DFT results

At the r2SCAN level, an ultrathin sheet of YZnPS shows a unit cell dimension a of 4.023 Å and a distance between the outermost atomic planes of 9.500 Å.
According to r2SCAN, trigonal Ga3Al2BAs6 (P3m1, No. 156) has a unit cell dimension a of 3.919 Å and a length of lattice vector c of 19.26 Å.
At the PBEsol level, the point defect Ag(Au) in monoclinic Pt3Au (C2/m, No. 12) (substituted fraction x = 1/9) shows a unit cell dimension a of 4.809 Å, a b of 2.775 Å, a length of lattice vector c of 9.410 Å, an average nearest-neighbor distance at the 12-coordinate dopant site of 2.810 Å and a volume change per atom of -0.114 %.
At the r2SCAN level, rhombohedral SrCa2TeO6 (R-3, No. 148) shows a unit cell dimension a of 5.923 Å and a length of lattice vector c of 14.11 Å.
According to r2SCAN, orthorhombic ScCuAlIn (Pmmm, No. 47) has a unit cell dimension a of 4.154 Å, a b of 4.181 Å, a length of lattice vector c of 4.099 Å, a density ρ of 5.838 g/cm³, an average nearest-neighbor distance ⟨dNN⟩ of 2.918 Å and an average distance from In to its 12 nearest neighbors of 2.931 Å.
At the HSE06 level, the point defect Cd(Ga) in monoclinic Ga2Ti2O7 (P2_1/c, No. 14) (substituted fraction x = 1/8) shows a unit cell dimension a of 5.216 Å, a b of 9.848 Å, a length of lattice vector c of 5.505 Å, an average nearest-neighbor distance at the 5-coordinate dopant site of 2.261 Å and a volume change per atom of 0.141 %.
At the r2SCAN level, hexagonal BaSr2Au6 (P6/mmm, No. 191) shows a unit cell dimension a of 8.304 Å, a length of lattice vector c of 3.976 Å, a density ρ of 10.45 g/cm³, an average nearest-neighbor distance ⟨dNN⟩ of 2.958 Å and a shortest interatomic distance d_min of 2.732 Å.
According to r2SCAN, monoclinic YScInN3 (P2/m, No. 10) has a unit cell dimension a of 5.784 Å, a b of 3.340 Å and a length of lattice vector c of 8.021 Å.
According to r2SCAN, tetragonal ZrNb2N (P4/nmm, No. 129) has a unit cell dimension a of 3.313 Å, a length of lattice vector c of 11.21 Å, a density ρ of 7.855 g/cm³, an average nearest-neighbor distance ⟨dNN⟩ of 2.319 Å and a mean nearest-neighbour (NN) separation for niobium of 2.469 Å.
At the r2SCAN level, In substituting for Ca in scheelite-type CaMoO4 (I41/a) (1 in 4) shows a unit cell dimension a of 5.186 Å, a length of lattice vector c of 11.29 Å, an average nearest-neighbor distance at the 8-coordinate dopant site of 2.379 Å and a volume change per atom of -2.354 %.
According to r2SCAN, monoclinic Ga2AlSb3 (Cm, No. 8) has a unit cell dimension a of 18.92 Å, a b of 4.355 Å, a length of lattice vector c of 8.709 Å and an angle between the a and c axes of the conventional cell of 103.3 degrees.
At the HSE06 level, monoclinic InMoO4F (C2/m, No. 12) shows a unit cell dimension a of 9.217 Å, a b of 7.093 Å and a length of lattice vector c of 8.765 Å.
According to r2SCAN, hexagonal Laves phase MgIr2 has a unit cell dimension a of 5.164 Å and a length of lattice vector c of 8.396 Å. Experimentally, it has a = 5.169, c = 8.385 Å (diffraction).
According to r2SCAN, Hf3AlCN (P-3m1) has a unit cell dimension a of 3.235 Å and a length of lattice vector c of 19.52 Å.
At the r2SCAN level, the point defect Re(Nb) in cubic Nb3In (Pm-3n, No. 223) (substituted fraction x = 1/24) shows a unit cell dimension a of 5.292 Å, an average nearest-neighbor distance at the 14-coordinate dopant site of 3.043 Å and a volume change per atom of -0.820 %.
According to HSE06, the point defect Y(Sc) in monoclinic Lu2ScAlO6 (C2/m, No. 12) (substituted fraction x = 1/4) has a unit cell dimension a of 9.330 Å, a b of 5.399 Å, a length of lattice vector c of 5.330 Å, an average nearest-neighbor distance at the 6-coordinate dopant site of 2.187 Å and a volume change per atom of 2.262 %.
According to r2SCAN, the point defect O(S) in orthorhombic Ag2CdSiS2Se2 (Fmm2, No. 42) (substituted fraction x = 1/8) has a unit cell dimension a of 7.853 Å, a b of 8.125 Å, a length of lattice vector c of 11.70 Å, a mean distance between the dopant and the closest atom of 1.627 Å and a volume change per atom of -2.583 %.
According to r2SCAN, La substituting for W in W (Im-3m) (1 in 32) has a unit cell dimension a of 3.185 Å, an average nearest-neighbor distance at the 8-coordinate dopant site of 2.798 Å and a volume change per atom of 1.595 %.
According to r2SCAN, Sr substituting for Ca in Ca2RhAl3 (R-3m) (1 in 8) has a unit cell dimension a of 5.530 Å, a length of lattice vector c of 13.49 Å, an average nearest-neighbor distance at the 16-coordinate dopant site of 3.308 Å and a volume change per atom of 1.384 %.
According to r²SCAN+D3(BJ), ε-InSe has a unit cell dimension a of 4.023 Å, a length of lattice vector c of 16.88 Å, a density ρ of 5.441 g/cm³, an average nearest-neighbor distance ⟨dNN⟩ of 2.645 Å and an average interlayer distance d of 8.439 Å. Experiment gives it a = 4.005, c = 16.64 Å (X-ray diffraction). Experiment gives InSe (phase not stated) a density of 5.55 g/cm³.
At the r2SCAN level, monoclinic Cd2HgZnS4 (Pm, No. 6) shows a unit cell dimension a of 6.678 Å, a b of 4.058 Å, a length of lattice vector c of 7.071 Å and an angle between the a and c axes of the conventional cell of 90.16 degrees.
At the r²SCAN+rVV10 level, 6R-TaS2 shows a unit cell dimension a of 3.343 Å and a length of lattice vector c of 35.99 Å. In experiments on TaS2 (R3m), a = 3.335, c = 35.85 Å (6R).
At the r2SCAN level, PdNi2Ge4 (R-3m) shows a unit cell dimension a of 3.810 Å and a length of lattice vector c of 25.37 Å.
According to r2SCAN, the point defect Si(Cu) (site 1 of 2) in enargite-type Cu3SbS4 (substituted fraction x = 1/12) has a unit cell dimension a of 7.693 Å, a b of 6.488 Å, a length of lattice vector c of 6.308 Å, an average nearest-neighbor distance at the 4-coordinate dopant site of 2.146 Å and a volume change per atom of 1.695 %.